DFT results

cristobalite-type GeO<sub>2</sub> [P4<sub>1</sub>2<sub>1</sub>2], (001) surface, 7.3-Å-thick slab by HSE03 -> calculated smallest direct gap 3.323 eV [observed: bulk GeO2 (rutile, P42/mnm): band gap = 4.68 eV (10 K, optical absorption)]
ordered Sn<sub>0.5</sub>Ge<sub>0.5</sub>CrTe<sub>3</sub>, 2D sheet by GGA-PBEsol (remark: doubtful: the cell and its end members may not have kept one structure) -> energy of mixing from GeCrTe3 and SnCrTe3 as such sheets 3.726 meV/atom
CuAu-ordered GaAlAs2 [P-4m2] by optB88-vdW -> volume 23.6 Å³ per atom
Bi1 Sb1 Se1 Te2 [R3m], 2D sheet, thickness of 2 layers by PBE+D3(BJ) (remark: doubtful) -> electron affinity 4.41 eV
Sn2STe [R-3m], Bi substituting for Sn, 1 in 14 by GGA-PBEsol -> lattice constant a 4.284 Å, lattice constant c 20.46 Å, mean distance from the doped site to its 6 nearest neighbours 3.017 Å, change in volume per atom 0.427 %
PtNi2 [I4/mmm] by GGA-PBEsol -> density of states within about 0.2 eV of the Fermi level 1.587 states/eV per atom, mean Fermi velocity 2.878 10⁵ m/s, spin polarisation near the Fermi level -65.47 %, largest spin moment on one atom 0.667 μB
O2 Zr1 [Pca2<sub>1</sub>], (100) surface, 5.3-Å-thick slab by GGA-PBEsol -> mean distance to the nearest neighbour 2.004 Å, distance between the film's outermost nuclei 4.500 Å, shortest distance between two atoms 2.000 Å
RhPt [P4/mmm], (110) surface, 7.7 Å film by revPBE -> work function 5.23 eV
hcp Ru, (0001) surface, 12.7-Å-thick slab by WC -> density of states within about 0.2 eV of the Fermi level 0.962 states/eV per atom
CaIn2As2 [P63/mmc], neutral In-on-Ca antisite, 30-atom cell by GGA-PBE (remark: doubtful: the moment doesn't fit the electron count, so bands are partly filled on this k-mesh) -> net spin moment of the cell 0.551 μB, largest spin moment on one atom 0.058 μB
I5 La3 Si1 [P-1] by PET-MAD-S 1.6 (machine-learned potential) -> energy of formation -1.63 eV per atom
ordered Hf<sub>0.4</sub>Zr<sub>0.6</sub>N [R-3m], O-for-N substitution (O<sub>N</sub>) (site 3 of 3), 20% O doping by optB88-vdW -> density of states within about 0.4 eV of the Fermi level 0.345 states/eV per atom
Ge1 Se1 Sn2 Te2 [P2<sub>1</sub>/m], (010) surface, 8.7-Å-thick slab by PW91 -> ionization potential 4.49 eV
Cs1 F3 Hg1 [P4/mmm], neutral Hg vacancy (V<sub>Hg</sub>), 30-atom simulation cell, -1.2% equibiaxial strain parallel to (001) by GGA-PBEsol -> mean outward shift of the defect site's first shell of neighbours 0.237 Å, largest shift of a host atom 0.300 Å
ordered In<sub>0.5</sub>Ga<sub>0.5</sub>P<sub>0.25</sub>Sb<sub>0.75</sub> [R3m] by optB88-vdW (remark: doubtful: it includes the strain energy of another functional's geometry) -> energy of formation -0.07 eV per atom
Mo4 Ta1 [Fmmm] by DFT-LDA -> density of states within about 0.2 eV of the Fermi level 0.519 states/eV per atom